formula & space group & case & theory & result & experiment \\
\hline
CaPt3Cu2 & P6/mmm & on the lattice of BaPt3Cu2 & DFT (LDA) & computed band gap 0.00 eV & - \\
Cu2GaBTe4 & No. 82 & +0.5% uniaxial deformation along [100] & DFT-r2SCAN & energy relative to the unstrained cell 0.125 meV/atom; uniaxial stress, positive in tension 0.325 GPa & - \\
Mn4Pd4Ge & I4/mmm & on the lattice of Ag4Pd4Ge & DFT-r2SCAN & mean distance to the nearest neighbour 2.681 Å; mean distance from the Mn site to its 12 nearest neighbours 2.816 Å & - \\
tantalum molybdenum indium carbide TaMoInC & No. 164 & - & DFT-PBEsol & density of states within about 0.2 eV of the Fermi level 0.518 states/eV per atom; shear modulus (Hill average) 96.40 GPa; Young's modulus (Hill average) 246.4 GPa; elastic constant C11 294.8 GPa; elastic constant C12 98.51 GPa; elastic constant C13 145.1 GPa & - \\
barium oxide BaO & No. 216 & - & HSE06+BSE & binding energy of the lowest direct exciton 0.625 eV; energy of the lowest bright exciton 4.170 eV; refractive index at 589 nm with excitons 2.079 & BaO (Fm-3m): exciton binding energy 56 meV, refractive index 1.9 (at 589 nm) \\
cesium rubidium lithium selenide CsRbLi2Se2 & No. 99 & - & DFT-PBEsol & electron effective mass 0.26 m_e & - \\
iridium silicide IrSi2 & No. 140 & - & PET-OMat-S (machine-learned potential) & bulk modulus 198 GPa & - \\
AgInCl3Br & P1 & - & DFT (LDA) & electron effective mass 0.38 m_e & - \\
hexagonal Mn3Ge & No. 194 & (0001) in-plane biaxial strain of +0.8% & r²SCAN-L & density of states within about 0.2 eV of the Fermi level 0.603 states/eV per atom; spin polarisation near the Fermi level -12.09 %; largest spin moment on one atom 3.254 μB & unstrained Mn3Ge (hexagonal, breathing kagome, P63/mmc): ordered moment 2.2 μB (for Mn, 10 K, polarized neutron diffraction) \\
aluminum vanadium oxide AlVO4 & No. 216 & (001) in-plane biaxial strain of +1% & DFT-PBEsol & energy relative to the unstrained cell 0.859 meV/atom; mean in-plane stress, positive in tension 0.697 GPa & - \\
LaYSbSe & No. 10 & - & HISS & volume 29.2 Å³/atom & - \\
Sr4CoCuAg2N2 & No. 139 & - & BEEF-vdW & magnetic moment 0.13 μB/atom & - \\
GaAl3As2Sb2 & No. 156 & - & DFT-HSE06 & computed band gap 0.42 eV & - \\
Ca2MgSbBi & No. 36 & - & PET-OMAD-S+D3(BJ) (machine-learned potential) & lowest optical phonon at the zone centre (negative if imaginary) 44.98 cm⁻¹; mean lattice thermal conductivity at 300 K 1.473 W/(m K); mean lattice thermal conductivity at 300 K with a single isotope of each element 1.490 W/(m K) & - \\
CdIn4Sb4Se & No. 160 & - & DFT-HSE06 & volume 34.0 Å³/atom & - \\
Ca2Au2AsP & No. 156 & - & PET-MAD-S 1.6 (machine-learned potential) & elastic constant C44 25.95 GPa; Poisson's ratio (Hill average) 0.287; longitudinal speed of sound in a polycrystal 3.892 km/s; transverse speed of sound in a polycrystal 2.127 km/s; elastic Debye temperature 253.3 K & - \\